Simulation summary

formula	space group	case	functional	remark	result	measured
BN	P-6m2	at 1.5 GPa	r2SCAN+rVV10	-	unit cell dimension a 2.499 Å; unit-cell edge length c 6.258 Å; mass density 2.436 g/cc; mean nearest-neighbour distance 1.443 Å; shortest N–neighbor distance in the first coordination shell 1.443 Å; maximum first-shell N–neighbour separation r_max 1.443 Å	BN (hexagonal B12) at ambient pressure: density 2.25 g/cm³ (X-ray density); BN (α-BN, graphite type, P-6m2) at ambient pressure: a = 2.504, c = 6.674 Å
RhPt2Zn	Cmmm	-1.5% biaxial strain in the (001) plane	DFT-r2SCAN	-	unit cell dimension a 5.433 Å; lattice parameter b 7.481 Å; unit-cell edge length c 2.778 Å; mass density 16.43 g/cc; mean nearest-neighbour distance 2.697 Å; shortest Zn–neighbor distance in the first coordination shell 2.697 Å	-
Rb2SrCd2S4	C2/m	+1% biaxial strain in the (001) plane	DFT-r2SCAN	-	unit cell dimension a 16.40 Å; lattice parameter b 4.309 Å; unit-cell edge length c 7.968 Å; mass density 3.838 g/cc; mean nearest-neighbour distance 2.785 Å; shortest Rb–neighbor distance in the first coordination shell 3.488 Å	-
PuCl3	P63/m	+4.5% biaxial strain in the (0001) plane	DFT-PBEsol	-	unit cell dimension a 7.616 Å; unit-cell edge length c 4.000 Å; mass density 5.792 g/cc; mean nearest-neighbour distance 2.807 Å; shortest Pu–neighbor distance in the first coordination shell 2.807 Å; maximum first-shell Pu–neighbour separation r_max 3.011 Å	unstrained PuCl3 (hexagonal, P63/m): a = 7.394, c = 4.243 Å, density 5.71 g/cm³ (298 K)
delafossite AgAlO2	R-3m	-	DFT-HSE06	-	unit cell dimension a 2.888 Å; unit-cell edge length c 18.33 Å; mass density 6.279 g/cc; mean nearest-neighbour distance 1.966 Å	a = 2.89, c = 18.27 Å (3-layer polytype, powder)
Rh	-	-	DFT-r2SCAN	-	unit cell dimension a 3.805 Å; mass density 12.41 g/cc; mean nearest-neighbour distance 2.690 Å; shortest interatomic distance involving Rh 2.690 Å	a = 3.8 Å (fcc), density 12.4 g/cm³ (cubic)
Al2B5N6P	R3m	-	DFT-r2SCAN	-	unit cell dimension a 2.825 Å; unit-cell edge length c 48.65 Å; mass density 3.304 g/cc; mean nearest-neighbour distance 1.629 Å; shortest P–neighbor distance in the first coordination shell 1.825 Å; maximum first-shell P–neighbour separation r_max 1.962 Å	-
Pb2Fe2OS2F2	I4/mmm	at 6 GPa	DFT-r2SCAN	doubtful: two programs disagree under PBEsol	unit cell dimension a 3.941 Å; shortest Fe–neighbor distance in the first coordination shell 1.971 Å; maximum first-shell Fe–neighbour separation r_max 1.971 Å; volume strain ε_V -6.079 %	-
LiLaTe2	R-3m	-	DFT-HSE06	-	unit cell dimension a 4.540 Å; unit-cell edge length c 21.18 Å; mass density 5.285 g/cc; mean nearest-neighbour distance 3.134 Å	-
In2Te	R-3m	at 6 GPa	DFT-r2SCAN	-	unit cell dimension a 4.049 Å; unit-cell edge length c 34.13 Å; mass density 7.347 g/cc; mean nearest-neighbour distance 2.998 Å; shortest In–neighbor distance in the first coordination shell 2.980 Å; maximum first-shell In–neighbour separation r_max 3.038 Å	In2Te (phase not stated) at ambient pressure: density 6.47 g/cm³
GeCrTe3	R-3	-	r2SCAN+rVV10	-	unit cell dimension a 6.874 Å; unit-cell edge length c 20.77 Å; mass density 5.948 g/cc; mean nearest-neighbour distance 2.585 Å	a = 6.829, c = 20.58 Å (powder X-ray diffraction), density 6.091 g/cm³ (trigonal, 293 K, calculated from X-ray cell)
Cu2CoCrO4	C2/m	-1.2% biaxial strain in the (001) plane	DFT-PBEsol	-	unit cell dimension a 4.832 Å; lattice parameter b 2.852 Å; unit-cell edge length c 11.45 Å; mass density 6.360 g/cc; mean nearest-neighbour distance 1.857 Å; shortest O–neighbor distance in the first coordination shell 1.833 Å	-
BaMgPt2In	F222	-	DFT-PBEsol	doubtful: the k-mesh, or the interpolation on it, may be too coarse	unit cell dimension a 6.177 Å; lattice parameter b 6.190 Å	-
HRhS2	Pmn21	-1% biaxial strain in the (010) plane	HSE06+D3	-	unit cell dimension a 3.490 Å; lattice parameter b 7.896 Å; unit-cell edge length c 4.543 Å; mass density 4.457 g/cc; mean nearest-neighbour distance 1.831 Å; shortest Rh–neighbor distance in the first coordination shell 2.322 Å	-
Ta3P5	Cmcm	+3% biaxial strain in the (010) plane	DFT-r2SCAN	-	unit cell dimension a 5.073 Å; lattice parameter b 11.21 Å; unit-cell edge length c 11.10 Å; mass density 7.341 g/cc; mean nearest-neighbour distance 2.446 Å; shortest Ta–neighbor distance in the first coordination shell 2.468 Å	-
Hg2SnSiAs4	I-4	+1% biaxial strain in the (001) plane	DFT-r2SCAN	-	unit cell dimension a 6.085 Å; unit-cell edge length c 11.43 Å; mass density 6.650 g/cc; mean nearest-neighbour distance 2.484 Å; shortest Sn–neighbor distance in the first coordination shell 2.634 Å; maximum first-shell Sn–neighbour separation r_max 2.634 Å	-